DFT results

Q: What does HSE06 hybrid DFT give for Y3IrCuNiAl3 (space group P-6)?
A: The density of states within about 0.4 eV of the Fermi energy is 0.612 states/eV per atom.

Task: estimate the DFT (PBEsol) result for tetragonal rubidium hexachlorotellurate(IV) (space group No. 87).
Answer: V/N 30 Å^3/atom
In the lab, Rb2TeCl6 (Fm-3m) shows a volume of 29.77 Å³/atom (diffraction).

Q: What does r2SCAN meta-GGA give for the (11-20) surface of Mg3N2 (space group R-3c) (10.8 Å film)?
A: The electron affinity χ is 2.1 eV.

Q: What does PET-MAD-S 1.6 (machine-learned potential) give for orthorhombic ZnAl₂Ga₂RuSc₃ (space group No. 38)?
A: The polycrystalline shear modulus in the Voigt-Reuss-Hill approximation is 54.82 GPa, the Young's modulus (Voigt–Reuss–Hill average) is 136.2 GPa, the largest normal-mode wavenumber at the simulation cell's Brillouin-zone center is 371.1 1/cm, the mixing enthalpy with respect to P6̄2m Sc₃RuGa₂Al₃ and P6̄2m Sc₃RuGa₂Zn₃ is -6.350 meV per atom, the Voigt-Reuss-Hill Poisson ratio ν_VRH is 0.242 and the polycrystalline longitudinal sound velocity is 5.530 km s⁻¹.

Q: What does DFT (PBEsol) give for the (1 0 0) surface plane of tetragonal Ir₂FeW (space group No. 139) (3.8 Å film)?
A: The total magnetic moment per atom is 0.6 μB/atom.

Task: estimate the DFT (PBEsol) result for orthorhombic ordered Ge₁.₅Si₁₅.₅Ga (space group No. 42) (middle pair).
Answer: calculated highest occupied to lowest unoccupied eigenvalue gap 0.000 eV

Task: estimate the HSE06 hybrid DFT result for triclinic Hg₄CdSe₃S₂ (space group No. 1).
Answer: calculated VBM–CBM gap 0.3 eV

Task: estimate the DFT (PBEsol) result for rhombohedral GaMn (space group No. 166).
Answer: ΔE_f -0.1 eV per atom

Q: What does DFT (PBEsol) give for a (001) thin film of Sn₄Ir₄In₂Ca (about 14 Å thick (on the ordered crystal's own axes), with Ge for the outermost Sn)?
A: The mean NN distance is 2.625 angstrom, the geometric thickness (center to center of the outermost atoms) is 13.31 angstrom and the d_NN between a substituted site and the rest of the film is 2.475 angstrom.

Q: What does HSE06 hybrid DFT give for an antimony dopant on a tellurium site (Sb_Te) in monoclinic CdCu₂SiS₂Te₂ (space group No. 5) (1 in 8) (remark: doubtful: it includes the strain energy of another functional's geometry)?
A: The substitution energy E_sub is 1.5 eV.

Q: What does HSE06 hybrid DFT give for the (1 0 1) surface plane of tetragonal ZnIr₂Sc₃ (space group No. 123) (12.1 Å film) (remark: doubtful: it includes the strain energy of another functional's geometry)?
A: The E_surf is 2.1 J/m².

Task: estimate the WC result for Ru substituting for Pt in L12 Fe3Pt (space group Pm-3m) (1 in 8).
Answer: density of states within about 0.4 eV of the Fermi energy 1.294 states/eV per atom, spin polarization ratio near the Fermi energy -35.27 % and maximum local spin moment 2.626 μ_B

Q: What does DFT (PBEsol) give for the (0 0 1) surface plane of monoclinic silver iron oxide (space group No. 15) (5.0 Å film)?
A: The total magnetic moment per atom is 0.8 μB/atom.

Q: What does r2SCAN meta-GGA give for rhombohedral ZnNi₄ (space group No. 166) (remark: doubtful)?
A: The total magnetic moment per atom is 0.5 μB/atom.

Task: estimate the HSE03+SOC result for the (0 1 0) surface plane of orthorhombic TaSr₂RbO₅ (space group No. 71) (9.4 Å film).
Answer: valence band maximum below the vacuum level 5.5 eV

Task: estimate the DFT (PBEsol) result for the (0 1 0) surface plane of triclinic InCsBr₃ (space group No. 2) (15.0 Å film).
Answer: electron affinity χ 3.1 eV

Q: What does rev-vdW-DF2 give for monoclinic AsSb₃P₂ (space group No. 8)?
A: The ΔE_f is 0.1 eV per atom.

Q: What does r2SCAN+D3(BJ) give for the (0 1 0) surface plane of orthorhombic ZrSnS₃ (space group No. 62) (5.5 Å film)?
A: The E_surf is 0.8 J/m².

Q: What does r2SCAN+D3(BJ) give for the (0 1 0) surface plane of orthorhombic AlIn₂NP₂ (space group No. 44) (5.9 Å film)?
A: The E_surf is 1.2 J/m².

Task: estimate the r2SCAN meta-GGA result for triclinic Bi₅Fe₂O₁₂ (space group No. 2) (remark: not the ground state).
Answer: a-axis lattice constant 5.857 angstrom, b lattice parameter 6.941 angstrom and cell length c 7.377 angstrom

Task: estimate the HSE06 hybrid DFT result for the (1 0 1) surface plane of tetragonal Pt₄RhTa₅ (space group No. 123) (11.1 Å film).
Answer: electron work function 4.6 eV

Task: estimate the r2SCAN+D3(BJ) result for the (0 0 1) surface plane of monoclinic Sc₂NO (space group No. 15) (8.9 Å film).
Answer: E_surf 1.7 J/m²

Q: What does r2SCAN meta-GGA give for a neutral silicon-site vacancy (V_Si) (next to 1 Ge and 3 Si) in orthorhombic ordered Ge₀.₂₅Si₀.₇₅ (space group No. 25) (32-atom cell, Ge-rich)?
A: The defect formation enthalpy ΔH_f is 3.7 eV.

Q: What does PBEsol+SOC give for chalcopyrite copper gallium disulfide (space group No. 122)?
A: The calculated widest band gap in the vicinity of the Fermi level is 0.804 eV and the calculated highest occupied to lowest unoccupied eigenvalue gap is 0.804 eV.
When it is measured, the band gap is 2.4 eV (chalcopyrite).